First-principles data

With r2SCAN+SOC, we obtain for Pd on the Au site (Pd$_\text{Au}$) (5-fold site) in La$_2$Au$_3$AgSi$_4$ in P-4m2, tetragonal (1/12 substitution) a density of states within about 0.4 eV of the Fermi energy of 0.319 states/eV per atom.
Calculations on VIn$_4$ in Im-3m, cubic with GGA-PBEsol yield a V/N of 24.6 Å³ per atom.
Calculations on the (100) surface plane of Au$_4$Cu in I4/m, tetragonal (thickness t = 9.6 Å) with GGA-PBEsol yield a surface energy of 1.42 J m⁻². As measured, Cu0.2Au0.8 (alloy) has a mean surface energy of 1.14 J/m² (1123 K).
With r²SCAN, we obtain for the (111) surface plane of UGe$_3$ in Pm-3m, cubic (thickness t = 4.8 Å) a computed bandgap of 0.00 eV. Measurements on bulk UGe3 (Pm-3m) find a band gap of 0 eV (a metal, no gap).